First-principles data

formula & space group & case & measured & theory & result \\
\hline
trigonal TiV2Ag2Se6 & P-31m & - & - & HSE & largest atomic spin magnetic moment 2.124 Bohr magnetons \\
monoclinic SnVHfS6 & Cm & - & - & LDA & largest atomic spin magnetic moment 0.827 Bohr magnetons \\
CuCrO2 & P63/mmc & +1.5% biaxial strain in the (0001) plane & unstrained CuCrO2 (R-3m): ordered moment = 2.8 μB (single crystal, for Cr, 5 K, neutron diffraction) & GGA-PBEsol & largest atomic spin magnetic moment 2.833 Bohr magnetons; magnetocrystalline anisotropy energy (positive for an easy axis) 0.015 meV per atom; magnetocrystalline anisotropy energy per unit volume (positive values favor an easy axis) 0.226 MJ/m³; m_L (most magnetic element) -0.031 Bohr magnetons; E(ε) − E(0) 3.410 meV per atom; average of the two in-plane principal stresses (tension taken as positive) 3.628 GPa \\
trigonal Ti3VS4Te4 & P3m1 & keeping the VSn3S4Te4 lattice & - & rVV10 & largest atomic spin magnetic moment 1.420 Bohr magnetons \\
hexagonal InVO3 & P63/mmc & - & - & HSE & largest atomic spin magnetic moment 1.921 Bohr magnetons \\
tetragonal NiCs2F4 & I4/mmm & - & - & OFR2 & largest atomic spin magnetic moment 1.657 Bohr magnetons \\
trigonal MoV2O6 & P-31m & - & - & HSE & largest atomic spin magnetic moment 1.587 Bohr magnetons \\
monoclinic FeKSe2 & C2/c & - & ordered moment = 3 μB (powder, for Fe, neutron diffraction) & GGA-PBEsol & largest atomic spin magnetic moment 2.692 Bohr magnetons \\